We ran PBE+U on K₂CoMnF₇ in Imma, orthorhombic and found that its lattice constant a is 7.752 Å, its lattice constant b is 10.85 Å and its lattice constant c is 8.044 Å. We ran GGA-PBEsol on CdZnTe2 in P3m1 (at 1.5 GPa) and found that its lattice constant a is 4.372 Å, its lattice constant c is 7.262 Å, its density is 5.981 g/cm³, its mean distance to the nearest neighbour is 2.653 Å, its shortest distance from Cd to its first shell of neighbours is 2.749 Å and its longest distance from Cd to its first shell of neighbours is 2.770 Å. We ran GGA-PBEsol on TiMoRh₃Co₃ in P4mm, tetragonal and found that its lattice constant a is 3.686 Å, its lattice constant c is 7.330 Å, its density is 10.49 g/cm³, its mean distance to the nearest neighbour is 2.537 Å, its shortest distance from Mo to its first shell of neighbours is 2.470 Å and its longest distance from Mo to its first shell of neighbours is 2.626 Å. We ran GGA-PBE on Cr₂WMoN₄ in P3m1, trigonal (+0.8% biaxial strain in the (0001) plane) and found that its lattice constant a is 2.803 Å, its lattice constant c is 21.80 Å, its density is 9.848 g/cm³, its mean distance to the nearest neighbour is 2.093 Å, its shortest distance from N to its first shell of neighbours is 2.046 Å and its longest distance from N to its first shell of neighbours is 2.209 Å. We ran GGA-PBE on NbV₃O₈ in Cmmm, orthorhombic and found that its lattice constant a is 6.556 Å, its lattice constant b is 6.593 Å, its lattice constant c is 5.847 Å, its density is 4.912 g/cm³, its mean distance to the nearest neighbour is 1.954 Å and its shortest distance from V to its first shell of neighbours is 1.921 Å. We ran GGA-PBEsol on C14 ScFe₂ (no spin) and found that its lattice constant a is 4.734 Å, its density is 6.739 g/cm³ and its mean distance to the nearest neighbour is 2.486 Å. As measured, ScFe2 (P63/mmc) has a = 4.954, c = 8.104 Å (powder, energy-dispersive XRD at zero pressure). When PdRuFe₄ in Cmme, orthorhombic (+2.4% biaxial strain in the (001) plane) is calculated with GGA-PBE, the lattice constant a is 2.981 Å, the lattice constant b is 4.396 Å, the lattice constant c is 24.47 Å, the density is 8.924 g/cm³, the mean distance to the nearest neighbour is 2.471 Å and the shortest distance from Pd to its first shell of neighbours is 2.612 Å. We ran GGA-PBEsol on ZnSiO₃ in R32, rhombohedral (+1% biaxial strain in the (0001) plane) and found that its lattice constant a is 4.965 Å, its lattice constant c is 12.71 Å, its density is 5.195 g/cm³, its mean distance to the nearest neighbour is 1.845 Å, its shortest distance from O to its first shell of neighbours is 1.796 Å and its longest distance from O to its first shell of neighbours is 1.957 Å. In the lab, unstrained ZnSiO3 (amorphous) shows a density of 3.86 g/cm³ (glass). We ran PBE+D3(BJ) on alpha-HgI₂ (-1.2% biaxial strain in the (001) plane) and found that its lattice constant a is 4.358 Å, its lattice constant c is 12.55 Å, its density is 6.330 g/cm³, its mean distance to the nearest neighbour is 2.830 Å, its shortest distance from I to its first shell of neighbours is 2.830 Å and its longest distance from I to its first shell of neighbours is 2.830 Å. In the lab, unstrained HgI2 (tetragonal, P42/nmc) shows a = 4.37 Å. In the lab, unstrained HgI2 (α (red, tetragonal), P42/nmc) shows a density of 6.3 g/cm³. We ran r²SCAN on SiO2 in C2221 and found that its lattice constant a is 4.933 Å, its lattice constant b is 8.820 Å, its lattice constant c is 8.209 Å, its density is 2.235 g/cm³ and its mean distance to the nearest neighbour is 1.607 Å. Experiment gives it a = 5.034, b = 8.755, c = 8.212 Å (diffraction, on the paper's own axes) and a density of 2.26 g/cm³ (α-tridymite). When IrCoSi₂ in P2₁, monoclinic (+2% uniaxial strain along [100]) is calculated with GGA-PBEsol, the lattice constant a is 4.653 Å, the lattice constant b is 4.568 Å, the lattice constant c is 4.539 Å, the density is 10.58 g/cm³, the mean distance to the nearest neighbour is 2.366 Å and the shortest distance from Co to its first shell of neighbours is 2.323 Å. We ran GGA-PBEsol on PbSb in P6̄m2, hexagonal and found that its lattice constant a is 3.344 Å, its lattice constant c is 5.805 Å, its density is 9.715 g/cm³ and its mean distance to the nearest neighbour is 3.344 Å.